DFT results

HSE06 gives CdGeLi2S2Se2 (C2) (remark: doubtful: it includes the strain energy of another functional's geometry) a ΔH_f of -0.91 eV/atom.

HSE06 predicts that Ca2TeO (P4/mmm) (remark: doubtful: it includes the strain energy of another functional's geometry) has a mixing enthalpy with respect to Fm-3m CaO and Fm-3m CaTe of 721.0 meV per atom.

GGA-PBEsol gives CaI4Tl2 (C2/m) (-2.4% uniaxial strain along [010]) a unit-cell parameter b of 4.477 Å, a D_calc of 5.625 g/cm3, a mean NN distance of 3.166 Å and a minimum distance from I to its nearest neighbors of 3.089 Å.

LDA predicts that YHBrI (P63mc) (at 2 GPa) has a volume of 21.4 Å³/atom.

r²SCAN predicts that HfNb3C4 (Pm-3m) has a theoretical band gap E_g of 0.00 eV.

SCAN predicts that chalcopyrite AgGaSe2 has a theoretical minimum direct band gap of 0.697 eV. When AgGaSe2 (I-42d) is measured, the band gap is 1.83 eV.

PET-OMAD-S (machine-learned potential) predicts that La3N4Zr2 (P-3m1) has a lowest zone-center optical phonon frequency (negative if imaginary) of 40.15 cm-1.

GGA-PBEsol predicts that Ge3Si2C (P3m1) (-1% biaxial strain in the (10-10) plane) has a volume of 17.8 Å³/atom.

r²SCAN predicts that IrPtRh2 (I4/mmm) has a basal-plane ρλ of 4.198 10⁻¹⁶ Ω m² and a ρ_0 × λ (∥ c) of 5.907 10⁻¹⁶ Ω m².

GGA-PBEsol predicts that Cd4Mg2SSe4Te (C2/m) has a bulk modulus B_0 of 66 GPa.

rev-vdW-DF2 gives Mo2NbReSe8 (Pmm2) (-1.5% biaxial strain in the (010) plane) a theoretical band gap E_g of 0.00 eV.

rVV10 gives Co4Cr (I4/m) (remark: doubtful) a D(E) averaged from about 0.4 eV below to about 0.4 eV above E_F of 1.479 states/eV per atom, a spin polarization near E_F of -34.18 % and a highest spin magnetic moment among all atomic sites of 1.274 Bohr magnetons.

WC gives BeSe2Zn (P3m1) (-1.5% uniaxial strain along [0001]) a ΔE vs. the undeformed cell of 2.118 meV per atom and a uniaxial tensile stress (negative in compression) of -2.114 GPa.

r²SCAN gives N2V3 (R-3c) a ΔH_f of -1.15 eV/atom.

HSE06+D3 gives CaClI (C2/m) (at 1 GPa) (remark: without LO-TO splitting) an ω_max(Γ) of 247 cm-1.

BEEF-vdW predicts that Ba2H2Se (P-3m1) has a C13 of 19.60 GPa, a C33 of 55.58 GPa, a C44 of 20.31 GPa, a ν_H of 0.244, a longitudinal acoustic velocity (polycrystalline average) of 3.573 km s⁻¹ and a speed of sound (shear waves, polycrystal) of 2.079 km s⁻¹.

LDA gives AlAsIn3P3 (Amm2) a volume of 24.2 Å³/atom.

GGA-PBEsol predicts that IrMoNb2Ru4 (P4/mmm) has a D(E) averaged from about 0.2 eV below to about 0.2 eV above E_F of 1.057 states/eV per atom, a polycrystalline shear modulus in the Voigt-Reuss-Hill approximation of 127.3 GPa, a VRH Young's modulus of 333.6 GPa, a C11 of 403.4 GPa, a C12 of 241.9 GPa and a C13 of 230.0 GPa.

GGA-PBEsol predicts that HfSiTi (P-62m) has a D(E) averaged from about 0.2 eV below to about 0.2 eV above E_F of 0.521 states/eV per atom, a polycrystalline shear modulus in the Voigt-Reuss-Hill approximation of 94.37 GPa, a VRH Young's modulus of 234.8 GPa, a C11 of 281.7 GPa, a C12 of 80.37 GPa and a C13 of 111.8 GPa.

r²SCAN gives CdHgSeTe (I212121) a D_calc of 6.699 g/cm3, a mean NN distance of 2.717 Å, a unit-cell edge length a of 6.369 Å, a unit-cell parameter b of 6.372 Å, a unit-cell edge length c of 12.70 Å and a mean Hg-site bond distance (CN = 4) of 2.767 Å.

GGA-PBEsol gives Au2MgMnN2Ni4 (I4/mmm) (-1% biaxial strain in the (100) plane) (remark: not the ground state) a lowest zone-center optical phonon frequency (negative if imaginary) of 59.23 cm-1.

HISS+SOC gives MgSe3Te2Zn4 (Cm) a volume of 25.7 Å³/atom.

HSE06 gives Ga4Ge4STe3 (Pm) (remark: doubtful: the result may owe much to the strain of another method's geometry) a theoretical band gap E_g of 0.58 eV.

LDA gives GeSc2SeTe3 (R3m) a ΔH_f of -0.96 eV/atom.